{"compound": "TiNiAl2", "space_group": "P4/mmm", "method": "DFT-LDA", "formation energy from the elements [eV per atom]": -0.59}
{"compound": "GdCuSTe", "space_group": "R-3m", "method": "PBEsol+SOC", "largest local spin magnetic moment μ_spin [Bohr magnetons]": 6.703, "maximum absolute m_orb over all atomic sites [Bohr magnetons]": 0.066}
{"compound": "γ-MnS", "space_group": "P63mc", "system": "at 4.5 GPa", "method": "GGA-PBEsol", "remark": "not the ground state", "lattice parameter a [Å]": 3.796, "lattice constant c [Å]": 6.181, "density [g cm⁻³]": 3.745, "mean nearest-neighbor separation [Å]": 2.321, "shortest center-to-vertex distance in the Mn coordination polyhedron [Å]": 2.321, "distance from manganese to the furthest atom in its first coordination sphere [Å]": 2.328, "measured": "MnS (wurtzite, P63mc) at ambient pressure: a = 3.985, c = 6.45 Å (298 K), density 3.248 g/cm³"}
{"compound": "CrZn3", "space_group": "I4/mmm", "system": "spins ferromagnetic", "method": "r2SCAN meta-GGA", "remark": "doubtful", "volume per atom [A^3/atom]": 14.2}
{"compound": "La2YBiO4Te2", "space_group": "Amm2", "method": "MS-PBEl", "volume per atom [A^3/atom]": 21.3}
{"compound": "Mg4Ce2PtCu", "space_group": "Amm2", "method": "AM05", "electronic density of states near the Fermi level (within about 0.2 eV) [states/eV per atom]": 2.816, "DOS spin polarization near EF [%]": 72.39, "largest local spin magnetic moment μ_spin [Bohr magnetons]": 0.758}
{"compound": "Hf3Ru4Zn", "space_group": "R-3m", "method": "PET-OMat-S (machine-learned potential)", "formation energy from the elements [eV per atom]": -0.60}
{"compound": "monoclinic BaBiO3", "space_group": "C2/m", "method": "PET-OMat-S (machine-learned potential)", "volume per atom [A^3/atom]": 17.2, "measured": "volume 16.51 Å³/atom (diffraction)"}
{"compound": "VZr2TaSi4", "space_group": "Pmmm", "system": "at 12 GPa", "method": "DFT-LDA", "electronic density of states near the Fermi level (within about 0.2 eV) [states/eV per atom]": 0.476}
{"compound": "GeSiCSn", "space_group": "I212121", "system": "+1% uniaxial strain along [010]", "method": "GGA-PBEsol", "volume per atom [A^3/atom]": 17.8}
{"compound": "BaAuGa2", "space_group": "Cmcm", "system": "on the lattice of BaCuGa2", "method": "GGA-PBEsol", "incompressibility [GPa]": 76}
{"compound": "Sc2SSe2", "space_group": "R3m", "method": "r2SCAN+D3(BJ)", "calculated min. direct gap [eV]": 2.313}